delta′-Ti2N by GGA-PBE → atomic volume 12.7 A^3/atom; vs lab value: volume 12.58 Å³/atom (diffraction)